Formula  Space group  Functional  Result  experiment
HfZr2N4  Cmcm  HSE06  highest Γ-point phonon frequency without LO–TO splitting (HSE06) 720 cm-1  -
KCoO2  P63/mmc  HSE06  highest Γ-point phonon frequency without LO–TO splitting (HSE06) 657 cm-1; HSE06 differential Raman cross section per unit volume of the most intense peak above 50 cm⁻¹ 97.3 10⁻⁹ per cm and steradian; total Raman scattering efficiency above 50 cm⁻¹ (HSE06, LO modes excluded) 189.4 10⁻⁹ per cm and steradian; fraction of the total integrated Raman intensity in the strongest peak (HSE06) 51 %  -
Sr2Ca2Sb2O  I4/mmm  HSE06  highest Γ-point phonon frequency without LO–TO splitting (HSE06) 299 cm-1; HSE06 differential Raman cross section per unit volume of the most intense peak above 50 cm⁻¹ 260.5 10⁻⁹ per cm and steradian; total Raman scattering efficiency above 50 cm⁻¹ (HSE06, LO modes excluded) 526.0 10⁻⁹ per cm and steradian; fraction of the total integrated Raman intensity in the strongest peak (HSE06) 50 %; position of the strongest Raman peak (HSE06) 121 cm-1  -
La2CoMnO6  C2/m  HSE06  highest Γ-point phonon frequency without LO–TO splitting (HSE06) 679 cm-1; integrated molar absorption coefficient of the strongest IR line at the HSE06 level 1314 km/mol per formula unit; volume-normalized sum of all IR mode intensities calculated with HSE06 84.36 km/mol per Å³; HSE06 intensity of the strongest IR band as a share of the total IR intensity 13 %  La2CoMnO6 (P21/c): highest zone-centre phonon 642 cm⁻¹ (polycrystal, 295 K, Raman)